NiLaO3 (R-3c) | DFT-HSE06 | volume per atom: 11.3 Å³/atom [lab value: volume 11.25 Å³/atom (diffraction)]
VMo (Imma) | DFT-PBEsol | volume per atom: 14.1 Å³/atom
CoRh3 (Pm-3m) | RPA@PBEsol (remark: doubtful: it includes the strain energy of another functional's geometry) | heat of formation: 0.01 eV/atom
GaSc3N (Pm-3m) | DFT-r2SCAN | volume per atom: 16.8 Å³/atom
calcite-type ZnCO3 | DFT-r2SCAN | heat of formation: -1.60 eV/atom [lab value: formation enthalpy -810.7 kJ/mol, or -1.68 eV/atom (298 K)]
brownmillerite In2Ba2O5 | DFT-r2SCAN | lowest Γ-point phonon frequency excluding acoustic modes (imaginary reported as negative): 79.66 cm-1 | one-third of the trace of the high-frequency dielectric tensor: 4.164 | n_avg (long-wavelength limit, mean over directions): 2.041
AlYO3 (R3c), in the BiAlO3 lattice | DFT-r2SCAN | ⟨dNN⟩: 1.997 Å | average Y-site bond length (6 nearest neighbors): 2.368 Å
ilmenite-type NbNaO3 (R-3), (0001) plane strained biaxially by +2% | DFT-r2SCAN | lowest Γ-point phonon frequency excluding acoustic modes (imaginary reported as negative): 164.9 cm-1 | one-third of the trace of the high-frequency dielectric tensor: 3.755 | n_avg (long-wavelength limit, mean over directions): 1.938 | birefringence n∥ − n⊥ relative to the optic axis: -0.397
BiZr4As3Se4 (Cm) | AM05 (remark: doubtful: it includes the strain energy of another functional's geometry) | heat of formation: -1.05 eV/atom
Zr3S2Se4 (P-3m1), ε_biax = +2% in the (0001) plane, all other strains zero | rVV10 | strain-induced change in total energy: 8.201 meV atom⁻¹ | mean in-plane stress σ∥ (positive = tensile): 2.574 GPa
tetragonal YC2 (I4/mmm), +2% biaxial strain in the (001) plane, other dimensions held | PET-OMat-S (machine-learned potential) | lowest Γ-point phonon frequency excluding acoustic modes (imaginary reported as negative): 285.1 cm-1
Mg2NbN3 (C2/c) | DFT (LDA) | computed band gap: 1.23 eV